- K<sub>2</sub>NpPuO<sub>6</sub> (potassium neptunium plutonium oxide) (Fm-3m): r2SCAN volume 15.7 Å³ per atom
- intermetallic BaRh<sub>2</sub>Cu (R-3m): r2SCAN volume 22.7 Å³ per atom
- Bi<sub>6</sub>Zn<sub>3</sub>Fe<sub>4</sub>O<sub>24</sub> (bismuth zinc iron oxide) (P-1): r2SCAN+U volume 13.6 Å³ per atom
- Sc<sub>2</sub>Ru<sub>3</sub>Si<sub>5</sub> (scandium ruthenium silicide) (Ibam): r2SCAN volume 15.3 Å³ per atom
- EuAgTiO<sub>4</sub> (europium silver titanium oxide) (Pbcm): r2SCAN volume 12.8 Å³ per atom; vs measured: volume = 12.78 Å³/atom (diffraction)
- Sb<sub>2</sub>As (C2/m): r2SCAN+rVV10 volume 26.4 Å³ per atom
- Ce<sub>4</sub>MnBr<sub>5</sub> (cerium manganese bromide) (C2/m): r2SCAN+rVV10 volume 32.6 Å³ per atom
- YbGa<sub>2</sub>H<sub>2</sub> (ytterbium gallium hydride) (P-3m1): r2SCAN volume 13.5 Å³ per atom
- intermetallic MgAu<sub>3</sub>Ga (Pmmn): r2SCAN volume 18.2 Å³ per atom
- Cu<sub>6</sub>Zn<sub>5</sub>Si (copper zinc silicide) (Cmmm): r2SCAN volume 12.4 Å³ per atom
- intermetallic Sc<sub>6</sub>Cu<sub>2</sub>Al (Immm): r2SCAN volume 20.6 Å³ per atom
- ZrPtZn (Pnma): r2SCAN volume 17.4 Å³ per atom
- intermetallic Y<sub>4</sub>CoIn<sub>3</sub> (P4/mmm): r2SCAN volume 24.8 Å³ per atom
- Ba<sub>2</sub>CuAuN (barium copper gold nitride) (P4/mmm): r2SCAN+rVV10 volume 23.9 Å³ per atom
- K<sub>2</sub>TlBiF<sub>6</sub> (potassium thallium bismuth fluoride) (R3): r2SCAN volume 20.2 Å³ per atom
- intermetallic MnPd<sub>9</sub>Pt<sub>2</sub> (P4/mmm): r2SCAN volume 15.0 Å³ per atom